With DFT-PBE, we obtain for the Cu₂La (11-20) surface (space group No. 191) (4.3 Å film) a surface energy of 1.4 J m-2.

Calculations on o-hafnia (space group No. 29) with PW91 yield a calculated E_g (direct) of 4.500 eV. Experiment gives HfO2 (monoclinic, P21/c) a smallest direct gap of 5.61 eV (powder, 300 K, diffuse reflectance).